Within DFT (LDA), cubic BaSnO3 (space group Pm-3m) (lattice fixed to that of PbSnO3) is found to have a calculated lowest direct band-gap energy E_dir of 2.119 eV. As measured, unstrained BaSnO3 (cubic perovskite, Pm-3m) has a smallest direct gap of 3.57 eV (single crystal, 300 K, STEM-EELS).
ordered Ta0.75Nb0.25C (space group Pm-3m) ((001)-plane biaxial strain: +2.4%, cell clamped out of plane) was studied in DFT (PBE) (remark: without LO-TO splitting), where its highest Γ-point phonon frequency equals 597 cm^-1.
Co1 Fe8 Ni3 (space group P-3m1) was studied in SevenNet-0 (machine-learned potential), where its V/N equals 10.4 Å³ per atom.
infinite-layer CaFeO2 (space group P4/mmm) was studied in LAK, where its magnetic moment per atom equals 0.89 μB per atom.
Pb1 Sn4 Te5 (space group I4/mmm) was studied in optB86b-vdW (remark: doubtful: the gap is so narrow that the bands may be crossed or inverted), where its calculated lowest direct band-gap energy E_dir equals 0.136 eV.
O6 Pb1 Sn1 Sr1 Zr1 (space group Pm) was studied in DFT (PBE), where its ρ_calc equals 6.891 g/cc, its avg. NN distance rNN equals 2.168 Å, its lattice parameter along the a axis equals 4.206 Å, its cell parameter along the b axis equals 4.155 Å, its lattice constant c equals 8.283 Å and its lattice angle β of the conventional cell equals 90.17 deg.
rutile TiO2 (space group P42/mnm) (+2.25% (001) biaxial strain) was studied in GFN1-xTB (tight binding), where its elastic strain energy equals 6.348 meV atom⁻¹ and its mean in-plane normal stress in the tension-positive convention equals 4.644 GPa.
Within DFT (PBE), La1 Nb1 O8 Si2 (space group I-4m2) is found to have a V/N of 12.1 Å³ per atom.
Within GFN1-xTB (tight binding), Ag3 Br2 Cl1 (space group P-3m1) is found to have an elastic stiffness coefficient c33 of 57.87 GPa and an elastic stiffness coefficient c44 of 17.65 GPa.
Within LAK, TaWO4 (space group P-421m) (-1.5% uniaxial strain along [100]) is found to have a density of states N(E) averaged over approximately EF ± 0.4 eV of 0.336 states/eV per atom.
Within PET-OMat-S (machine-learned potential), Co2Ni3Cu2 (space group Cm) is found to have a V/N of 11.1 Å³ per atom.
Within PET-MAD-S 1.6 (machine-learned potential), Cu3AsS4 (space group Pmn21) (+0.8% biaxial strain in the (001) plane) is found to have an elastic strain energy of 1.225 meV atom⁻¹ and a mean in-plane normal stress in the tension-positive convention of 1.296 GPa.
cubic Si3N4 (-0.8% (110) biaxial strain) was studied in BLYP (remark: doubtful), where its direction-averaged hole mass mh (harmonic mean) equals 0.690 m0.
GeZrO3 (space group Pm-3m) was studied in HSE06@PBE, where its calculated Eg equals 2.82 eV.
Within DFT (PBEsol), Al2 Ga2 N3 P1 (space group Pm) is found to have an E_f of -0.74 eV atom⁻¹.
Within DFT (PBE), ordered GaP0.6As0.4 (space group R3m) is found to have a calculated lowest direct band-gap energy E_dir of 0.793 eV. In the lab, GaP0.6As0.4 (alloy, F-43m) shows a smallest direct gap of 2.16 eV (polycrystal, 1e+17 carriers per cm³, 300 K, electroreflectance).
ordered In1.5Ga0.5O3 (space group R3) (+1.5% (0001) biaxial strain) was studied in GLLB-SC, where its conduction-band effective mass equals 0.23 m0.
GaAl5P6 (space group Cm) (+3% biaxial strain in the (100) plane, other dimensions held) was studied in DFT (LDA), where its calculated lowest direct band-gap energy E_dir equals 1.652 eV.
arsenopyrite FeAsS (-2.25% (001) biaxial strain) was studied in DFT (r2SCAN), where its conduction-band effective mass equals 2.01 m0.
ordered Cd0.5Mg0.5F2 (space group Cmmm) was studied in DFT (PBEsol), where its bulk modulus B0 equals 94 GPa.
Within DFT (LDA), Ge2 S8 Ti1 Zr1 (space group Immm) (remark: doubtful: it includes the strain energy of another functional's geometry) is found to have an E_f of -0.79 eV atom⁻¹.
Ge3 Hf1 N8 Si2 (space group Pm) was studied in PET-MAD-S 1.6 (machine-learned potential) (remark: without LO-TO splitting), where its highest Γ-point phonon frequency equals 1005 cm^-1.
Within DFT (PBEsol), Bi1 Cs1 O3 (space group Pm-3m) (ε_[001] = -2.4%, uniaxial) is found to have a ρ_calc of 8.049 g/cc, an avg. NN distance rNN of 2.327 Å, a min. Bi–1NN distance of 2.119 Å, a distance from bismuth to the furthest atom in its first coordination sphere of 2.179 Å and an average transverse strain of 0.364 %.
Within SCAN, Ti4C3N (space group R-3m) (on the lattice of Hf4C3N) is found to have a density of states N(E) averaged over approximately EF ± 0.2 eV of 0.223 states/eV per atom.
Within DFT (PBE), Hf2ZrTiO8 (space group P-42m) (-4.5% biaxial strain in the (001) plane) is found to have a lattice parameter along the a axis of 4.850 Å, a lattice constant c of 5.317 Å, a ρ_calc of 8.284 g/cc, an avg. NN distance rNN of 1.957 Å, a min. O–1NN distance of 1.853 Å and a distance from oxygen to the furthest atom in its first coordination sphere of 2.219 Å.
Ir2 Li1 Na1 O4 (space group P2/m) (+1.2% (010) biaxial strain) was studied in DFT (PBE) (remark: doubtful), where its direction-averaged hole mass mh (harmonic mean) equals 2.459 m0.
Within WC, CsBrF6 (space group R-3) (-1.5% uniaxial strain along [0001]) is found to have a calculated lowest direct band-gap energy E_dir of 4.034 eV.
Within r²SCAN+D4, Al8 C3 N4 (space group R-3m) is found to have a density of states N(E) averaged over approximately EF ± 0.4 eV of 0.089 states/eV per atom.
W3CrN4 (space group P3m1) (on the lattice of W3MoN4) was studied in DFT (PBE), where its spin polarisation in the vicinity of the Fermi level equals 1.80 %.
FeB-type MnB (FM) was studied in DFT (r2SCAN), where its calculated Eg equals 0.00 eV. When MnB (Pnma) is measured, the band gap is 0 eV (a metal, no gap).
A sheet of GeSb2Se4 (-1.5% biaxial strain in its plane) was studied in DFT (LDA), where its calculated Eg equals 0.23 eV.
A 2D sheet of ordered W0.5Mo0.5S2 (+1.5% in-plane biaxial strain) was studied in DFT (PBEsol), where its avg. NN distance rNN equals 2.403 Å, its vertical height h between the lowest and highest atoms equals 3.094 Å, its min. S–1NN distance equals 2.400 Å and its distance from sulfur to the furthest atom in its first coordination sphere equals 2.410 Å.